Computed values

EDIP (force field) predicts that 2H-SiC in P6$_3$mc, hexagonal (+1.5% biaxial strain in the (0001) plane) has an average volume per atom of 10.6 A^3/atom. When unstrained SiC (P63mc) is measured, the volume is 10.34 Å³/atom (diffraction).
DFT (PBEsol) gives AgIn in P-6m2, hexagonal (+1.5% biaxial strain in the (0001) plane) an average volume per atom of 20.2 A^3/atom.
DFT (PBE) gives Cr$_2$Fe$_2$C in P4/mmm, tetragonal (remark: doubtful) an average volume per atom of 10.4 A^3/atom.
PET-MAD-S 1.6 (machine-learned potential) predicts that TiSiO$_4$ in Cmmm, orthorhombic (+3% biaxial strain in the (001) plane) has an average volume per atom of 9.5 A^3/atom.